DFT results

compound	space group	case	theory	remark	magnetic moment [μB/atom]	measured
SrRuTeO6	P312	-2.4% [0001] uniaxial strain, lateral dimensions fixed	LDA	-	0.2	-
SrRuO3	I4/mcm	-	AM05	-	0.3	SrRuO3 (orthorhombic distorted perovskite (GdFeO3 type), Pnma): saturation moment per atom = 0.28 μB (high-field magnetization)
Nb2Mn	I4/mcm	-	HISS	-	0.5	-
MnCoSi4	P4/mmm	-	TASK	-	0.2	-
Fe2Al	P-3m1	-	WC	-	1.4	-
Fe8CoNi3	C2/m	-	r²SCAN	-	2.3	-
MnFeAl	P4/nmm	-	HSE06	-	2.2	-
Zr2MnB4	Immm	-	PBEsol	-	0.2	-
Pb2VO4	I4/mmm	on the lattice of Ba2VO4	rMS-RPBEl	-	0.1	-
GdVO4	P4/nbm	-3% [110] uniaxial strain, lateral dimensions fixed	r²SCAN	-	1.2	-
CoAuCu	P3m1	+2% biaxial strain in the (11-20) plane	r²SCAN	-	0.6	-
Fe2CoNi	F222	-	TASK	-	2.0	-
Ba2V3O9	P2_1	-	r²SCAN	-	0.1	-
NiRh5	P-6m2	-	r²SCAN	doubtful	0.4	-
Ta2CrMnCo2	C2/m	-	PBEsol	-	0.1	-
Mn5S4Se	Cm	on the lattice of Cd5S4Se	PBEsol	-	2.5	-